BaMnGa2Ge (space group P4/mmm) (-1.2% biaxial strain in the (100) plane) was studied in AM05, where its computed electronic band gap equals 0.0 eV.

Y3ZnCd2In6 (space group C2/m, #12) was studied in DFT-HSE06, where its computed electronic band gap equals 0.0 eV.

Cs2SrCaAs2 (space group P-4m2, #115) was studied in HISS, where its computed electronic band gap equals 2.1 eV.

Pt3Al (space group Pm-3m) (-2.4% biaxial strain in the (001) plane) was studied in DFT-HSE06, where its computed electronic band gap equals 0.0 eV.

In3B2P4Sb (space group R3m, #160) was studied in DFT-HSE06, where its computed electronic band gap equals 0.0 eV.

Cd2MgZn3Se6 (space group P1) was studied in HSEsol, where its computed electronic band gap equals 2.1 eV.

Hg2Mg3ZnS4Se2 (space group Pm, #6) was studied in DFT-r2SCAN, where its computed electronic band gap equals 1.0 eV.

Within LDA (VWN), ZrRhAl2 (space group Cmcm) is found to have a computed electronic band gap of 0.0 eV.

Within rev-vdW-DF2, Au2ZnGeTe4 (space group I-42m, #121) is found to have a computed electronic band gap of 0.0 eV.

LuTiAl6 (space group P-6m2) was studied in PBEsol+DMFT, where its computed electronic band gap equals 0.0 eV.

CaMgO2 (space group P4/nmm) was studied in DD-RSH-CAM, where its computed electronic band gap equals 5.9 eV.

Within evGW@r2SCAN, Ba2InO3F (space group P4/nmm, #129) (-2% isotropic strain within the (001) plane) is found to have a computed electronic band gap of 4.3 eV. Experiment gives unstrained Ba2InO3F (P4/nmm) a band gap of 4.28 eV (powder, diffuse reflectance).